Relaxed structures from a DFT study of interstitial Ti in GaSb (F-43m)

They can include metastable forms and reference structures, such as a clean host or a free molecule. Learned potentials proposed many of the starting structures, and made any amorphous part.

A periodic cell (Ga64Sb64Ti, atomic moments summing to 1.5 μB), relaxed in r2SCAN+rVV10:
129
Lattice="-12.2093 0 12.2093 0 12.2093 12.2093 -12.2093 12.2093 0" pbc="T T T"
Ga -0.007 0.005 0.008
Ga -3.047 3.048 0.007
Ga -6.098 6.088 0.011
Ga -9.184 9.169 0.017
Ga -3.045 0.004 3.047
Ga -0.005 3.046 3.048
Ga -6.104 3.052 3.054
Ga -9.156 6.104 3.051
Ga -3.053 6.102 3.059
Ga -6.106 9.154 3.053
Ga -9.161 12.208 3.059
Sb -4.58 4.581 4.58
Sb -7.632 7.633 4.58
Sb -10.686 10.683 4.578
Sb -13.735 13.738 4.583
Ga -6.069 0.03 6.082
Ga -3.044 3.062 6.106
Ga -12.21 6.105 6.107
Ga -6.104 6.105 6.106
Ga -15.243 9.168 6.076
Ga -9.158 9.159 6.105
Ga -3.05 9.155 6.106
Ga -12.206 12.208 6.103
Ga -6.106 12.21 6.106
Ga -9.167 15.267 6.098
Ga -12.203 18.301 6.105
Sb -7.631 4.58 7.631
Sb -10.682 7.634 7.631
Sb -4.576 7.632 7.633
Sb -13.732 10.684 7.628
Sb -7.63 10.687 7.632
Sb -10.68 13.736 7.627
Sb -16.777 13.753 7.629
Sb -13.735 16.795 7.63
Ga -18.315 9.208 9.15
Ga -15.27 12.202 9.141
Ga -12.223 15.244 9.145
Ga -9.185 0.032 9.191
Ga -12.209 3.052 9.156
Ga -6.104 3.053 9.158
Ga -15.247 6.082 9.168
Ga -9.157 6.104 9.158
Ga -12.21 9.154 9.156
Ga -6.104 9.156 9.158
Ga -9.155 12.21 9.156
Ga -3.052 12.208 9.163
Ga -6.093 15.263 9.169
Ga -15.259 18.312 9.158
Ga -9.2 18.277 9.238
Ga -12.206 21.372 9.171
Sb -10.683 4.581 10.682
Sb -13.733 7.63 10.685
Sb -7.63 7.632 10.685
Sb -16.795 10.686 10.677
Sb -10.679 10.682 10.682
Sb -4.577 10.682 10.684
Sb -13.748 13.726 10.681
Sb -7.626 13.734 10.683
Sb -19.843 13.751 10.693
Sb -16.788 16.792 10.684
Sb -10.711 16.758 10.706
Sb -13.739 19.843 10.684
Ga -9.158 3.061 12.215
Ga -12.205 6.102 12.209
Ga -15.267 9.15 12.205
Ga -9.155 9.155 12.213
Ga -18.331 12.202 12.203
Ga -12.21 12.205 12.205
Ga -6.099 12.207 12.209
Ga -15.267 15.257 12.206
Ga -9.143 15.252 12.219
Ga -18.315 18.313 12.213
Ga -12.216 18.322 12.215
Ga -15.259 21.369 12.213
Sb -13.735 4.585 13.737
Sb -16.787 7.63 13.738
Sb -10.679 7.628 13.739
Sb -19.844 10.684 13.741
Sb -13.737 10.684 13.734
Sb -7.626 10.683 13.737
Sb -22.889 13.738 13.736
Sb -16.791 13.727 13.724
Sb -10.684 13.733 13.737
Sb -4.579 13.738 13.737
Sb -19.843 16.795 13.737
Sb -13.736 16.785 13.734
Sb -7.627 16.788 13.741
Sb -16.788 19.843 13.733
Sb -10.687 19.841 13.74
Sb -13.734 22.895 13.738
Ga -18.326 15.245 15.249
Ga -12.214 9.144 15.258
Ga -15.267 12.205 15.26
Ga -9.144 12.212 15.261
Ga -12.207 15.261 15.264
Ga -21.368 18.302 15.271
Ga -15.254 18.323 15.253
Ga -18.303 21.372 15.268
Ga -12.209 21.358 15.262
Sb -13.733 7.629 16.793
Sb -16.789 10.683 16.791
Sb -10.694 10.697 16.778
Sb -19.845 13.738 16.792
Sb -13.734 13.733 16.785
Sb -7.626 13.741 16.786
Sb -22.898 16.785 16.784
Sb -16.764 16.76 16.761
Sb -10.682 16.79 16.79
Sb -19.836 19.842 16.782
Sb -13.73 19.84 16.784
Sb -16.781 22.899 16.783
Ga -9.163 9.251 18.312
Ga -12.212 12.212 18.325
Ga -15.251 15.252 18.326
Ga -9.156 15.256 18.315
Ga -18.229 18.28 18.275
Sb -13.736 10.682 19.845
Sb -16.788 13.734 19.844
Sb -10.687 13.741 19.844
Sb -19.837 16.785 19.844
Sb -13.729 16.787 19.844
Sb -22.901 19.84 19.846
Sb -16.711 19.834 19.82
Sb -19.856 23.031 19.827
Ti -19.819 19.888 19.861
Sb -13.735 13.739 22.893
Sb -16.783 16.788 22.9
Sb -22.899 22.9 22.901
Sb -19.865 19.836 22.959

A periodic cell (Ga64Sb64Ti, charge +2, atomic moments summing to 1.5 μB), relaxed in r2SCAN+rVV10:
129
Lattice="-12.2093 0 12.2093 0 12.2093 12.2093 -12.2093 12.2093 0" pbc="T T T"
Ga -0.01 0.016 0.013
Ga -3.038 3.043 0.012
Ga -6.073 6.085 0.02
Ga -9.184 9.19 0.018
Ga -3.037 0.017 3.04
Ga -0.007 3.046 3.043
Ga -6.096 3.059 3.053
Ga -9.153 6.111 3.063
Ga -3.053 6.1 3.055
Ga -12.208 9.168 3.054
Ga -6.107 9.159 3.063
Ga -9.167 12.212 3.059
Sb -4.578 4.582 4.58
Sb -7.629 7.633 4.585
Sb -10.682 10.683 4.582
Sb -13.733 13.74 4.581
Ga -6.067 0.035 6.072
Ga -9.152 3.067 6.107
Ga -3.049 3.061 6.097
Ga -12.199 6.111 6.108
Ga -6.104 6.107 6.105
Ga -0.017 6.087 6.076
Ga -15.243 9.188 6.078
Ga -9.155 9.16 6.106
Ga -3.061 9.158 6.109
Ga -12.205 12.215 6.098
Ga -6.106 12.204 6.107
Sb -7.629 4.587 7.631
Sb -10.676 7.633 7.631
Sb -4.583 7.633 7.63
Sb -13.725 10.685 7.633
Sb -7.629 10.682 7.631
Sb -10.674 13.735 7.632
Sb -16.783 13.752 7.637
Sb -13.74 16.794 7.634
Ga -15.251 12.219 9.139
Ga -12.232 15.239 9.132
Ga -9.185 0.034 9.188
Ga -12.209 3.06 9.167
Ga -6.105 3.069 9.155
Ga -15.242 6.087 9.185
Ga -9.156 6.107 9.158
Ga -3.061 6.112 9.154
Ga -18.27 9.222 9.2
Ga -12.198 9.159 9.154
Ga -6.104 9.16 9.157
Ga -0.015 9.191 9.186
Ga -9.154 12.204 9.155
Ga -3.058 12.213 9.168
Ga -9.262 18.273 9.264
Sb -10.681 4.584 10.683
Sb -13.724 7.638 10.682
Sb -7.63 7.633 10.678
Sb -16.753 10.71 10.716
Sb -10.683 10.687 10.685
Sb -4.581 10.683 10.683
Sb -13.741 13.732 10.688
Sb -7.63 13.735 10.675
Sb -19.833 13.752 10.685
Sb -10.734 16.72 10.737
Sb -16.786 16.792 10.684
Sb -13.741 19.84 10.681
Ga -9.165 3.06 12.21
Ga -12.208 6.101 12.21
Ga -6.107 6.111 12.201
Ga -15.245 9.14 12.224
Ga -9.152 9.158 12.2
Ga -3.052 9.168 12.209
Ga -18.331 12.219 12.216
Ga -12.206 12.211 12.207
Ga -6.096 12.215 12.206
Ga -9.13 15.239 12.235
Ga -15.266 15.268 12.206
Ga -12.221 18.338 12.223
Sb -13.734 4.583 13.737
Sb -16.787 7.638 13.746
Sb -10.68 7.637 13.727
Sb -19.837 10.687 13.744
Sb -13.734 10.692 13.736
Sb -7.631 10.685 13.726
Sb -22.888 13.739 13.737
Sb -16.782 13.732 13.73
Sb -10.686 13.732 13.743
Sb -4.579 13.739 13.736
Sb -19.837 16.794 13.729
Sb -13.732 16.784 13.734
Sb -7.632 16.794 13.743
Sb -16.789 19.839 13.729
Sb -10.68 19.84 13.743
Sb -13.733 22.893 13.735
Ga -9.182 6.088 15.245
Ga -12.221 9.141 15.247
Ga -6.074 9.19 15.246
Ga -18.341 15.237 15.239
Ga -15.244 18.336 15.245
Ga -15.264 12.21 15.266
Ga -9.136 12.219 15.253
Ga -12.205 15.268 15.267
Sb -16.729 16.716 16.732
Sb -13.744 7.638 16.788
Sb -16.786 10.686 16.788
Sb -10.713 10.71 16.756
Sb -19.841 13.735 16.798
Sb -13.728 13.731 16.784
Sb -7.633 13.749 16.786
Sb -22.901 16.785 16.777
Sb -10.682 16.791 16.788
Sb -19.824 19.833 16.755
Sb -13.727 19.838 16.79
Sb -16.771 22.912 16.776
Ga -18.202 18.265 18.206
Ga -9.195 9.225 18.275
Ga -12.214 12.219 18.334
Ga -15.237 15.236 18.343
Ga -21.382 15.273 18.3
Sb -13.744 10.687 19.838
Sb -16.797 13.733 19.842
Sb -10.682 13.751 19.837
Sb -19.834 16.815 19.84
Sb -13.727 16.793 19.838
Ti -19.839 19.804 19.839
Sb -16.752 19.832 19.828
Sb -19.833 22.955 19.84
Sb -22.928 19.836 19.851
Ga -18.294 15.273 21.387
Sb -13.735 13.738 22.89
Sb -16.771 16.784 22.907
Sb -19.848 19.834 22.931
Sb -22.902 22.913 22.905

A periodic cell (Ga64Sb64Ti, charge +1, atomic moments summing to 2.1 μB), relaxed in r2SCAN+rVV10:
129
Lattice="-12.2093 0 12.2093 0 12.2093 12.2093 -12.2093 12.2093 0" pbc="T T T"
Ga -0.009 0.009 0.008
Ga -3.047 3.048 0.005
Ga -6.088 6.09 0.01
Ga -9.175 9.178 0.01
Ga -3.044 0.008 3.043
Ga -0.005 3.048 3.047
Ga -6.102 3.055 3.052
Ga -9.157 6.107 3.057
Ga -3.054 6.101 3.054
Ga -12.209 9.159 3.054
Ga -6.107 9.156 3.059
Ga -9.162 12.21 3.055
Sb -4.578 4.577 4.577
Sb -7.631 7.63 4.582
Sb -10.684 10.683 4.579
Sb -13.735 13.737 4.579
Ga -6.085 0.014 6.085
Ga -9.156 3.058 6.106
Ga -3.052 3.055 6.101
Ga -12.204 6.106 6.105
Ga -6.104 6.103 6.103
Ga -0.01 6.09 6.088
Ga -15.251 9.178 6.087
Ga -9.158 9.158 6.104
Ga -3.059 9.156 6.107
Ga -12.209 12.21 6.102
Ga -6.106 12.204 6.106
Ga -9.174 15.252 6.088
Sb -7.631 4.582 7.63
Sb -10.68 7.63 7.63
Sb -4.582 7.63 7.63
Sb -13.728 10.682 7.631
Sb -7.63 10.679 7.63
Sb -16.788 13.743 7.631
Sb -10.681 13.729 7.632
Sb -13.74 16.79 7.633
Ga -15.251 12.219 9.14
Ga -12.219 15.25 9.141
Ga -9.177 0.013 9.177
Ga -12.21 3.056 9.16
Ga -6.107 3.059 9.155
Ga -15.253 6.09 9.175
Ga -9.159 6.103 9.158
Ga -3.058 6.107 9.156
Ga -18.263 9.213 9.207
Ga -12.202 9.156 9.156
Ga -6.104 9.158 9.158
Ga -0.01 9.178 9.174
Ga -9.156 12.203 9.156
Ga -3.055 12.209 9.161
Ga -6.089 15.251 9.174
Ga -9.211 18.263 9.21
Sb -10.684 4.578 10.684
Sb -13.728 7.631 10.68
Sb -7.63 7.63 10.679
Sb -16.756 10.713 10.712
Sb -10.686 10.686 10.686
Sb -4.579 10.684 10.683
Sb -19.84 13.743 10.682
Sb -13.736 13.734 10.684
Sb -7.632 13.729 10.681
Sb -16.786 16.786 10.684
Sb -10.713 16.755 10.713
Sb -13.738 19.84 10.681
Ga -9.161 3.055 12.21
Ga -12.209 6.101 12.209
Ga -6.105 6.107 12.204
Ga -15.251 9.139 12.218
Ga -9.156 9.156 12.202
Ga -3.054 9.16 12.207
Ga -18.329 12.218 12.217
Ga -12.211 12.209 12.21
Ga -6.102 12.21 12.208
Ga -9.141 15.25 12.219
Ga -15.264 15.262 12.208
Ga -12.218 18.327 12.218
Sb -13.736 4.579 13.735
Sb -16.789 7.632 13.742
Sb -10.681 7.632 13.727
Sb -19.839 10.683 13.742
Sb -13.736 10.683 13.735
Sb -7.632 10.682 13.728
Sb -22.891 13.736 13.736
Sb -16.787 13.733 13.733
Sb -10.684 13.734 13.736
Sb -4.58 13.737 13.734
Sb -19.838 16.791 13.73
Sb -13.734 16.783 13.734
Sb -7.632 16.79 13.739
Sb -16.788 19.84 13.731
Sb -10.682 19.84 13.738
Sb -13.735 22.889 13.735
Ga -12.219 9.14 15.25
Ga -6.087 9.178 15.25
Ga -18.329 15.25 15.25
Ga -15.25 18.327 15.25
Ga -9.175 6.09 15.251
Ga -15.263 12.209 15.262
Ga -9.14 12.219 15.25
Ga -12.209 15.262 15.263
Sb -13.742 7.633 16.789
Sb -16.786 10.685 16.785
Sb -10.713 10.712 16.755
Sb -19.838 13.73 16.789
Sb -13.734 13.733 16.786
Sb -7.631 13.742 16.788
Sb -22.897 16.784 16.784
Sb -16.756 16.755 16.756
Sb -10.684 16.786 16.785
Sb -19.838 19.84 16.751
Sb -13.732 19.839 16.789
Sb -16.78 22.901 16.779
Ga -9.206 9.213 18.262
Ga -12.217 12.218 18.328
Ga -15.25 15.25 18.328
Ga -18.26 18.261 18.26
Sb -13.742 10.684 19.839
Sb -16.789 13.73 19.838
Sb -10.683 13.742 19.84
Sb -19.84 16.754 19.84
Sb -13.732 16.791 19.838
Sb -22.928 19.841 19.841
Sb -16.751 19.84 19.837
Ti -19.839 19.851 19.839
Sb -19.84 22.937 19.84
Sb -13.736 13.736 22.89
Sb -16.784 16.783 22.897
Sb -19.842 19.841 22.928
Sb -22.901 22.901 22.901

A periodic cell (Ga27Sb27Ti, charge +2, net moment 2 μB), relaxed in HSE06:
55
Lattice="9.157 0 -9.157 0 9.157 -9.157 9.157 9.157 0" pbc="T T T"
Sb 10.666 10.692 -16.784
Sb 13.741 13.732 -16.799
Sb 16.783 16.806 -16.782
Ga 9.156 6.135 -15.276
Ga 12.182 9.175 -15.265
Sb 10.684 7.637 -13.728
Sb 7.614 10.713 -13.723
Sb 13.723 10.722 -13.726
Sb 10.652 13.739 -13.713
Ti 13.723 13.702 -13.728
Sb 16.799 13.734 -13.736
Sb 13.727 16.842 -13.722
Ga 9.155 3.04 -12.173
Ga 12.204 6.111 -12.205
Ga 9.133 9.152 -12.248
Ga 15.266 9.175 -12.183
Ga 6.142 6.181 -12.149
Ga 12.084 12.164 -12.086
Sb 10.68 4.595 -10.682
Sb 13.728 7.636 -10.687
Sb 4.572 10.712 -10.679
Sb 16.783 10.69 -10.666
Sb 7.618 13.744 -10.674
Sb 13.711 13.733 -10.65
Sb 10.668 16.806 -10.668
Sb 7.657 7.669 -10.635
Sb 10.62 10.611 -10.621
Ga 12.174 3.044 -9.154
Ga 15.279 6.138 -9.156
Ga 6.044 9.151 -9.159
Ga 9.148 0.007 -9.146
Ga 6.119 3.041 -9.137
Ga 3.012 6.134 -9.136
Ga 9.145 6.07 -9.145
Ga 12.248 9.151 -9.134
Ga 9.146 12.238 -9.149
Sb 10.638 7.665 -7.659
Sb 7.673 10.611 -7.676
Sb 7.609 4.593 -7.609
Sb 4.561 7.636 -7.609
Sb 13.722 10.709 -7.613
Sb 10.671 13.741 -7.618
Ga 6.212 12.16 -6.205
Ga 6.123 0.03 -6.12
Ga 9.141 3.045 -6.118
Ga 3.047 3.074 -6.088
Ga 6.087 6.112 -6.087
Ga 12.156 6.187 -6.141
Ga 9.161 9.149 -6.049
Sb 4.567 4.595 -4.569
Sb 7.607 7.638 -4.565
Sb 10.677 10.708 -4.572
Ga 3.016 0.031 -3.014
Ga 6.089 3.078 -3.047
Ga 9.136 6.138 -3.014

A periodic cell (Ga27Sb27Ti, charge +1, net moment 3 μB), relaxed in HSE06:
55
Lattice="9.157 0 -9.157 0 9.157 -9.157 9.157 9.157 0" pbc="T T T"
Sb 10.672 10.695 -16.778
Sb 13.733 13.748 -16.804
Sb 16.783 16.809 -16.783
Ga 9.148 6.125 -15.272
Ga 12.182 9.159 -15.266
Sb 10.674 7.633 -13.73
Sb 7.617 10.703 -13.724
Sb 13.727 10.662 -13.724
Sb 10.653 13.749 -13.719
Sb 16.801 13.747 -13.73
Ti 13.729 13.765 -13.723
Sb 13.726 16.84 -13.725
Ga 9.148 3.046 -12.187
Ga 12.2 6.111 -12.201
Ga 9.142 9.159 -12.231
Ga 15.269 9.156 -12.181
Ga 6.14 6.172 -12.149
Ga 12.144 12.158 -12.14
Sb 10.676 4.587 -10.678
Sb 13.729 7.632 -10.677
Sb 4.568 10.701 -10.677
Sb 16.779 10.692 -10.67
Sb 7.621 13.746 -10.675
Sb 10.667 16.809 -10.666
Sb 7.648 7.667 -10.643
Sb 10.642 10.652 -10.646
Sb 13.719 13.746 -10.645
Ga 9.148 0.016 -9.144
Ga 6.106 3.045 -9.141
Ga 12.187 3.049 -9.149
Ga 3.019 6.125 -9.143
Ga 9.144 6.078 -9.147
Ga 15.275 6.126 -9.15
Ga 6.06 9.159 -9.149
Ga 12.23 9.159 -9.146
Ga 9.146 12.232 -9.147
Sb 10.641 7.666 -7.654
Sb 7.647 10.652 -7.651
Sb 7.614 4.587 -7.614
Sb 4.562 7.633 -7.616
Sb 13.722 10.7 -7.617
Sb 10.671 13.744 -7.62
Ga 6.154 12.159 -6.151
Ga 6.112 0.022 -6.111
Ga 9.146 3.05 -6.104
Ga 3.043 3.067 -6.092
Ga 6.091 6.111 -6.091
Ga 12.155 6.177 -6.144
Ga 9.149 9.158 -6.064
Sb 4.567 4.591 -4.568
Sb 7.617 7.632 -4.564
Sb 10.673 10.7 -4.571
Ga 3.024 0.021 -3.026
Ga 6.092 3.068 -3.043
Ga 9.148 6.126 -3.021

A periodic cell (Ga27Sb27Ti, net moment 2 μB), relaxed in HSE06:
55
Lattice="9.157 0 -9.157 0 9.157 -9.157 9.157 9.157 0" pbc="T T T"
Ga 12.207 12.209 -18.301
Sb 10.682 10.684 -16.79
Sb 13.75 13.733 -16.776
Sb 16.794 16.792 -16.79
Ga 12.204 9.161 -15.267
Ga 9.175 12.212 -15.262
Sb 10.688 7.617 -13.756
Sb 16.879 13.753 -13.756
Sb 7.639 10.7 -13.743
Sb 13.734 10.693 -13.737
Sb 10.701 13.735 -13.723
Ti 13.758 13.781 -13.712
Sb 13.728 16.895 -13.737
Ga 9.141 9.125 -12.247
Ga 6.104 12.207 -12.209
Ga 9.17 15.261 -12.199
Ga 15.25 15.272 -12.22
Ga 12.173 12.165 -12.102
Sb 10.688 4.566 -10.69
Sb 7.612 7.62 -10.705
Sb 13.745 7.618 -10.688
Sb 10.644 10.627 -10.664
Sb 4.569 10.696 -10.678
Sb 16.784 10.69 -10.685
Sb 7.631 13.738 -10.686
Sb 10.675 16.795 -10.674
Sb 13.701 13.75 -10.6
Ga 9.138 6.08 -9.178
Ga 6.069 9.126 -9.175
Ga 12.236 9.145 -9.155
Ga 18.307 9.161 -9.158
Ga 9.15 12.206 -9.162
Ga 15.257 12.196 -9.156
Ga 6.118 15.26 -9.146
Ga 12.164 15.254 -9.14
Sb 10.654 7.642 -7.663
Sb 7.648 10.629 -7.668
Sb 7.627 4.568 -7.626
Sb 4.556 7.62 -7.629
Sb 13.742 10.684 -7.63
Sb 10.679 13.715 -7.634
Ga 6.125 0.019 -6.124
Ga 6.1 6.099 -6.109
Ga 12.197 6.203 -6.124
Ga 9.16 9.144 -6.083
Ga 6.219 12.174 -6.136
Ga 12.21 12.198 -6.107
Ga 9.172 15.251 -6.147
Sb 4.578 4.571 -4.584
Sb 7.627 7.619 -4.572
Sb 10.684 10.684 -4.577
Ga 3.053 6.095 -3.058
Ga 9.161 12.189 -3.057
Ga 3.024 0.019 -3.033
Ga 6.11 9.16 -3.049

A periodic cell (Ga27Sb27Ti, charge +4), relaxed in HSE06:
55
Lattice="9.157 0 -9.157 0 9.157 -9.157 9.157 9.157 0" pbc="T T T"
Sb 10.659 10.65 -16.814
Sb 13.732 13.717 -16.79
Sb 16.784 16.783 -16.788
Sb 10.693 7.622 -13.716
Sb 13.733 10.644 -13.737
Sb 7.624 10.71 -13.727
Ti 13.727 13.62 -13.734
Sb 10.671 13.732 -13.743
Sb 16.803 13.732 -13.734
Sb 13.732 16.856 -13.732
Ga 9.142 9.161 -12.27
Ga 6.153 6.221 -12.176
Ga 12.114 12.152 -12.127
Sb 10.693 4.577 -10.692
Sb 13.72 7.616 -10.694
Sb 4.588 10.707 -10.694
Sb 16.805 10.654 -10.664
Sb 7.614 13.728 -10.702
Sb 13.739 13.721 -10.683
Sb 10.68 16.785 -10.681
Sb 7.682 7.668 -10.627
Sb 10.625 10.614 -10.626
Ga 6.146 3.009 -9.152
Ga 9.158 6.034 -9.157
Ga 6.044 9.163 -9.167
Ga 9.16 12.289 -9.155
Ga 9.15 18.267 -9.158
Ga 3.029 6.143 -9.145
Ga 12.273 9.16 -9.145
Sb 10.633 7.663 -7.684
Sb 7.688 10.617 -7.686
Sb 7.622 4.577 -7.623
Sb 4.594 7.619 -7.62
Sb 13.725 10.706 -7.619
Sb 10.706 13.731 -7.616
Ga 3.006 9.135 -6.152
Ga 6.206 12.155 -6.18
Ga 6.148 0.031 -6.143
Ga 9.156 3.01 -6.15
Ga 3.072 3.072 -6.086
Ga 0.026 6.148 -6.139
Ga 6.103 6.092 -6.102
Ga 12.174 6.223 -6.143
Ga 9.176 9.163 -6.043
Sb 4.58 4.597 -4.579
Sb 7.62 7.622 -4.601
Sb 10.691 10.713 -4.586
Ga 6.088 3.071 -3.07
Ga 3.056 6.091 -3.056
Ga 3.006 0.032 -3.009
Ga 0.004 3.011 -3.009
Ga 9.136 6.148 -3.023
Ga 6.149 9.134 -3.009
Ga 3.01 3.007 -0.005
Ga 6.133 6.138 -0.016

A periodic cell (Ga27Sb27Ti, charge -2), relaxed in HSE06:
55
Lattice="9.157 0 -9.157 0 9.157 -9.157 9.157 9.157 0" pbc="T T T"
Sb 13.827 13.661 -16.921
Sb 10.655 10.747 -16.8
Sb 16.759 16.826 -16.745
Ga 12.183 9.238 -15.255
Sb 13.743 16.679 -13.904
Sb 7.635 10.742 -13.754
Sb 16.885 13.651 -13.772
Sb 10.745 13.873 -13.838
Sb 10.655 7.679 -13.745
Sb 13.782 10.67 -13.738
Ga 12.23 12.246 -12.33
Ga 15.35 15.209 -12.33
Ga 12.199 6.126 -12.234
Ga 9.15 9.207 -12.19
Ti 12.076 15.416 -11.905
Ga 3.316 8.764 -11.732
Ga 9.984 14.321 -11.014
Sb 13.839 13.702 -10.769
Sb 10.646 4.594 -10.73
Sb 7.573 7.669 -10.72
Sb 13.725 7.688 -10.732
Sb 4.634 10.758 -10.708
Sb 10.661 10.807 -10.705
Sb 16.78 10.665 -10.648
Sb 7.525 13.634 -10.56
Ga 12.02 15.683 -9.414
Ga 9.132 6.143 -9.197
Ga 15.257 6.186 -9.177
Ga 12.175 9.206 -9.216
Ga 6.127 3.049 -9.14
Ga 0.061 9.093 -9.142
Ga 6.112 9.237 -9.123
Ga 9.086 12.152 -8.999
Sb 4.455 7.744 -7.702
Sb 10.664 7.678 -7.669
Sb 10.699 13.872 -7.727
Sb 7.57 4.674 -7.643
Sb 13.651 10.76 -7.649
Sb 7.713 10.539 -7.471
Ga 12.267 6.026 -6.363
Ga 6.069 0.095 -6.136
Ga 9.143 3.155 -6.131
Ga 6.042 6.274 -6.149
Ga 6.137 12.165 -6.129
Ga 12.038 12.216 -6.099
Ga 9.159 15.252 -6.121
Ga 9.203 9.038 -5.88
Sb 4.518 4.638 -4.688
Sb 7.718 7.396 -4.44
Sb 10.883 10.509 -4.412
Ga 6.066 3.135 -3.157
Ga 6.198 9.108 -3.13
Ga 9.222 12.07 -3.069
Sb 9.809 7.873 -2.236
Ga 3.03 3.062 -0.062

A periodic cell (Ga27Sb27Ti, charge -4, net moment 2 μB), relaxed in HSE06 with forces of up to 0.11 eV/Å left:
55
Lattice="9.157 0 -9.157 0 9.157 -9.157 9.157 9.157 0" pbc="T T T"
Sb 10.711 10.674 -16.779
Sb 16.771 16.776 -16.832
Sb 13.017 14.459 -16.551
Ga 9.239 6.223 -15.263
Ga 15.186 18.212 -15.264
Ga 9.268 12.135 -15.096
Ti 13.519 13.384 -13.942
Sb 16.699 13.786 -13.904
Sb 10.817 7.702 -13.69
Sb 7.591 10.556 -13.712
Sb 13.546 16.732 -13.706
Sb 10.854 12.979 -13.064
Ga 18.211 12.244 -12.282
Ga 13.026 11.187 -12.219
Ga 6.221 12.268 -12.194
Ga 15.21 15.237 -12.204
Ga 12.265 6.123 -12.095
Ga 9.211 9.14 -12.13
Ga 14.783 9.321 -12.082
Sb 7.938 13.879 -10.952
Sb 13.654 13.595 -10.768
Sb 10.596 4.588 -10.695
Sb 7.61 7.607 -10.663
Sb 16.719 10.671 -10.737
Sb 10.649 16.822 -10.716
Sb 10.909 10.552 -10.649
Sb 4.593 10.868 -10.612
Sb 13.897 7.382 -10.406
Ga 9.262 12.166 -9.419
Ga 9.134 0.044 -9.17
Ga 6.086 9.196 -9.172
Ga 12.201 15.247 -9.237
Ga 6.149 3.07 -9.127
Ga 9.13 6.1 -9.072
Ga 12.215 3.249 -8.987
Ga 12.217 8.896 -9.03
Ga 6.374 14.757 -8.988
Sb 7.605 10.896 -7.816
Sb 4.572 7.601 -7.689
Sb 10.655 13.74 -7.697
Sb 13.712 10.651 -7.642
Sb 7.678 4.54 -7.485
Sb 10.533 7.634 -7.399
Ga 6.126 12.999 -7.101
Ga 3.044 3.083 -6.123
Ga 6.136 6.178 -6.056
Ga 3.237 9.272 -6.073
Ga 8.887 9.296 -6.138
Sb 5.37 10.752 -5.399
Ga 11.297 6.128 -5.292
Sb 4.591 4.593 -4.559
Sb 10.626 10.708 -4.619
Sb 7.449 7.852 -4.457
Ga 9.394 6.299 -3.525
Ga 3.046 0.13 -2.958

A periodic cell (Ga27Sb27Ti, charge -3, net moment 1 μB), relaxed in HSE06 with forces of up to 0.12 eV/Å left:
55
Lattice="9.157 0 -9.157 0 9.157 -9.157 9.157 9.157 0" pbc="T T T"
Ga 15.262 15.291 -18.244
Ga 18.212 18.143 -18.056
Sb 10.672 10.705 -16.785
Sb 13.759 13.645 -16.794
Sb 16.582 16.812 -16.516
Ga 12.225 9.243 -15.194
Ga 18.189 15.208 -15.152
Ga 12.378 15.313 -15.223
Sb 7.626 10.706 -13.76
Sb 10.7 13.792 -13.755
Sb 14.437 16.324 -13.79
Sb 10.66 7.642 -13.744
Sb 13.816 10.743 -13.687
Sb 16.858 13.683 -13.535
Ga 12.611 18.028 -12.531
Ga 12.219 6.132 -12.206
Ga 9.046 9.064 -12.199
Ga 12.175 12.197 -12.206
Ti 12.494 15.419 -11.871
Ga 15.092 14.399 -11.57
Sb 10.417 17.32 -10.984
Sb 7.525 7.443 -10.769
Sb 4.616 10.63 -10.815
Sb 10.704 4.558 -10.697
Sb 13.753 7.664 -10.663
Sb 10.599 10.614 -10.742
Sb 16.949 10.6 -10.653
Sb 7.628 13.787 -10.671
Sb 12.846 13.359 -9.932
Ga 6.341 3.484 -9.799
Ga 9.206 6.158 -9.151
Ga 6.149 9.127 -9.242
Ga 3.092 12.141 -9.228
Ga 9.169 12.207 -9.188
Ga 11.743 15.706 -9.232
Ga 12.264 9.265 -9.123
Sb 13.899 10.919 -7.844
Sb 7.606 4.615 -7.709
Sb 4.475 7.73 -7.703
Sb 7.646 10.66 -7.659
Sb 10.557 13.883 -7.676
Sb 10.793 7.636 -7.623
Ga 12.212 12.255 -6.304
Ga 9.114 3.099 -6.151
Ga 6.016 6.131 -6.216
Ga 9.232 9.169 -6.127
Ga 6.243 12.244 -6.062
Ga 14.933 9.359 -6.01
Sb 7.599 7.635 -4.687
Sb 10.927 10.584 -4.652
Sb 4.536 4.598 -4.641
Ga 6.127 3.115 -3.093
Ga 9.332 12.018 -3.099
Ga 9.119 6.176 -3.047
Ga 6.182 9.161 -3.026

A periodic cell (Ga27Sb27Ti, charge -1, net moment 1 μB), relaxed in HSE06 with forces of up to 0.13 eV/Å left:
55
Lattice="9.157 0 -9.157 0 9.157 -9.157 9.157 9.157 0" pbc="T T T"
Sb 13.801 13.681 -16.921
Sb 10.678 10.742 -16.772
Sb 16.766 16.817 -16.72
Ga 12.21 9.195 -15.268
Ga 9.152 6.105 -15.232
Sb 16.828 13.662 -13.77
Sb 10.775 13.876 -13.835
Sb 13.765 16.716 -13.845
Sb 10.677 7.671 -13.735
Sb 13.782 10.649 -13.739
Sb 7.671 10.761 -13.719
Ga 12.254 12.243 -12.318
Ga 15.347 15.199 -12.257
Ga 12.208 6.121 -12.218
Ga 9.175 9.199 -12.187
Ga 12.206 18.25 -12.223
Ti 12.138 15.389 -11.858
Ga 9.984 14.33 -11.078
Sb 10.667 4.583 -10.718
Sb 7.615 7.654 -10.708
Sb 13.728 7.695 -10.724
Sb 4.577 10.654 -10.748
Sb 10.67 10.81 -10.705
Sb 13.865 13.648 -10.709
Sb 16.793 10.645 -10.648
Sb 7.527 13.674 -10.563
Ga 11.989 15.473 -9.335
Ga 9.158 6.123 -9.183
Ga 15.247 6.201 -9.16
Ga 6.056 9.145 -9.156
Ga 12.185 9.221 -9.216
Ga 6.191 3.024 -9.093
Ga 0.045 9.127 -9.085
Ga 9.057 12.14 -9.034
Sb 4.456 7.648 -7.695
Sb 10.671 7.694 -7.679
Sb 10.638 13.825 -7.683
Sb 7.599 4.679 -7.609
Sb 13.69 10.736 -7.635
Sb 7.628 10.54 -7.545
Ga 12.262 6.067 -6.342
Ga 6.122 0.117 -6.098
Ga 9.171 3.157 -6.115
Ga 6.076 6.282 -6.093
Ga 6.102 12.165 -6.141
Ga 12.143 12.278 -6.138
Ga 9.104 9.015 -5.971
Sb 4.558 4.637 -4.637
Sb 10.711 10.655 -4.626
Sb 7.771 7.388 -4.395
Ga 6.061 3.093 -3.102
Ga 6.206 9.097 -3.136
Ga 9.179 12.125 -3.044
Sb 9.959 7.962 -2.173
Ga 3.041 3.023 -0.074
